Q: What does PET-MAD-S 1.6+D3(BJ) (machine-learned potential) give for triclinic KCdSbI5Br in P1?
A: The average volume per atom is 41 Å^3/atom.

Q: What does MACE-MPA-0 (machine-learned potential) give for cubic Ca2AlNbO6 in Fm-3m?
A: The average volume per atom is 12 Å^3/atom.

Q: What does PET-MAD-S 1.6 (machine-learned potential) give for K6Cu2IBr3 in C2?
A: The average volume per atom is 38 Å^3/atom.

Q: What does HSE06 give for Ca2CdZnO4 in I-42m?
A: The average volume per atom is 16 Å^3/atom.

Q: What does MEAM (force field) give for B1 aluminum nitride ((111) in-plane biaxial strain of -1%)?
A: The average volume per atom is 8 Å^3/atom.
When unstrained AlN (P63mc) is measured, the volume is 10.43 Å³/atom (diffraction).

Task: estimate the MACE-MPA-0+D3(BJ) (machine-learned potential) result for monoclinic gallium monochloride (GaCl) in C2/m (remark: doubtful: it relaxed to a cell whose proportions differ from the given one's by over 8%).
Answer: average volume per atom 29 Å^3/atom

Task: estimate the PBEsol result for monoclinic In2Ga2PSbAs2 in Pm.
Answer: average volume per atom 26 Å^3/atom

Task: estimate the HSE06 result for rhombohedral CsK2InCl6 in R3.
Answer: average volume per atom 35 Å^3/atom

Task: estimate the revTPSS result for tetragonal NiAu3 in I4/mmm.
Answer: average volume per atom 15 Å^3/atom

Task: estimate the r²SCAN result for tetragonal ZrAgGe2 in P4/nmm.
Answer: average volume per atom 18 Å^3/atom

Task: estimate the OFR2 result for cubic TiRhAs in F-43m.
Answer: average volume per atom 17 Å^3/atom
When TiRhAs (Pnma) is measured, the volume is 14.88 Å³/atom (diffraction).

Task: estimate the r2SCANh result for rhombohedral PbLa2TiO6 in R-3.
Answer: average volume per atom 15 Å^3/atom

Task: estimate the PET-MAD-S 1.6 (machine-learned potential) result for orthorhombic Pd2B in Pnnm ((100) in-plane biaxial strain of -2.4%).
Answer: average volume per atom 13 Å^3/atom
In the lab, unstrained Pd2B (Pnnm) shows a volume of 12.47 Å³/atom (diffraction).

Q: What does r²SCAN give for Nb2Si in I4/mcm?
A: The average volume per atom is 16 Å^3/atom.

Task: estimate the HSE06+D3(BJ) result for monoclinic ZrTiPSe2 in P2/m.
Answer: average volume per atom 19 Å^3/atom

Task: estimate the r²SCAN result for tetragonal Hf3ScTi4P4 in I4mm.
Answer: average volume per atom 16 Å^3/atom

Q: What does PBEsol give for Cd4SnSe2Te3 in R3m?
A: The average volume per atom is 26 Å^3/atom.

Q: What does HSE06 give for TiTa3Nb2N6 in R32?
A: The average volume per atom is 10 Å^3/atom.

Q: What does r2SCAN+SOC give for tetragonal AgHg2InS4 in I-42m (uniaxial [001] strain of +2%)?
A: The average volume per atom is 25 Å^3/atom.

Q: What does rev-vdW-DF2 give for orthorhombic CdLuNO in Pmma?
A: The average volume per atom is 15 Å^3/atom.

Q: What does r²SCAN give for gamma-TiAl in P4/mmm?
A: The average volume per atom is 16 Å^3/atom.

Task: estimate the PET-OMat-S (machine-learned potential) result for hexagonal MoTaC2 in P6_3/mmc.
Answer: average volume per atom 11 Å^3/atom

Task: estimate the LDA result for tetragonal La3In2 in I4/mmm.
Answer: average volume per atom 29 Å^3/atom

Q: What does CAM-B3LYP give for trigonal Sr3Ti2SnO9 in P-3m1?
A: The average volume per atom is 12 Å^3/atom.